First-principles data

orthorhombic gallium tantalate (GaTaO₄) (Immm) / DFT-r2SCAN / volume 10.9 Å³/atom
C5H3Cl2HgI2P (C2/c) / r2SCAN+D3(BJ) / volume 21.0 Å³/atom
Ag2CdSnSe4 (Fmm2) / DFT-PBEsol / volume 27.2 Å³/atom
Co2PtNi (Amm2), -3% biaxial strain in the (100) plane / DFT-PBEsol / volume 11.2 Å³/atom
cubic RbNa₂Bi (Fm-3m) / MACE-MPA-0 (machine-learned potential) / volume 33.3 Å³/atom
rock-salt VN (Fm-3m) / GFN1-xTB (tight binding) / volume 8.3 Å³/atom [lab value: volume 8.82 Å³/atom (293 K, diffraction)]
orthorhombic La₃LuBiSb₃ (Amm2) / DFT-r2SCAN / volume 33.9 Å³/atom
tetragonal CaMg₂P₂ (I4/mmm) / DFT-r2SCAN / volume 21.4 Å³/atom
monoclinic Sr₂WTiO₆ (C2/m) / HISS / volume 12.0 Å³/atom
rhombohedral In₄GaSb₅ (R-3m) / DFT-r2SCAN / volume 27.3 Å³/atom
tetragonal Mn₂GeAl (P4/mmm) / DFT-PBEsol / volume 12.1 Å³/atom
trigonal Mg₂Hg₄SSe₅ (P3m1) / PET-MAD-S 1.6+D3(BJ) (machine-learned potential) / volume 27.6 Å³/atom
tetragonal Ca₂LiGe₃Al₄ (P-4m2) / DFT-PBEsol / volume 19.7 Å³/atom
cubic MgZnPt₆ (Fm-3m), -2.4% biaxial strain in the (111) plane / DFT-HSE06 / volume 14.4 Å³/atom
tetragonal MgPt₄Zn₃ (I4/mmm), +2.4% biaxial strain in the (100) plane / DFT-PBEsol / volume 14.6 Å³/atom
COS (R3m), at 2 GPa / r2SCAN+D3(BJ)-ATM / volume 17.7 Å³/atom
monoclinic strontium yttrium tantalate (Sr₂YTaO₆) (P2₁/c) / DFT-PBEsol / volume 13.9 Å³/atom [lab value: volume 14.04 Å³/atom (293 K, diffraction)]
orthorhombic HfWTi₂Si₄ (Pmm2) / DFT-HSE06 / volume 15.4 Å³/atom
Rb2SBr4 (I4/mmm) / rSCAN / volume 37.7 Å³/atom
hexagonal Ti₄C₂AsSe (P-6m2) / MACE-MPA-0 (machine-learned potential) / volume 13.3 Å³/atom
KU2Te6 (Immm), +0.75% uniaxial strain along [001] / DFT (LDA) / volume 31.2 Å³/atom
orthorhombic Mg₂TiSiN₄ (Pmc2₁) / SevenNet-l3i5 (machine-learned potential) / volume 11.7 Å³/atom
cubic Rb₂LiCdF₆ (Fm-3m), -1% biaxial strain in the (001) plane / optB88-vdW / volume 15.1 Å³/atom
orthorhombic hafnium dichloride (HfCl₂) (Fmm2) / r2SCAN+rVV10 / volume 20.8 Å³/atom
tetragonal Pb₄HgSeTe₄ (I4/mmm) / GFN1-xTB (tight binding) / volume 29.0 Å³/atom
tetragonal CdAc₂O₄ (I4/mmm) / sX-LDA / volume 15.9 Å³/atom
tetragonal Zn₃Se₂Te (I-4m2), +2% uniaxial strain along [100] / PET-MAD-S 1.6 (machine-learned potential) / volume 24.8 Å³/atom
orthorhombic Pt₂Pd₃Ni₃ (Pmmm) / SevenNet-l3i5 (machine-learned potential) / volume 13.8 Å³/atom
rhombohedral Ir₃PtCu (R3m), at 2.5 GPa / SevenNet-l3i5 (machine-learned potential) / volume 14.2 Å³/atom
trigonal Rb₂CuVCl₆ (P-3m1) / MACE-MPA-0 (machine-learned potential) / volume 26.6 Å³/atom
rhombohedral Sc₄PdAu₂Ga (R-3m) / DFT-PBEsol / volume 18.4 Å³/atom
rhombohedral CAl₄I₆O (R3m) / HSE06+D3(BJ) / volume 33.0 Å³/atom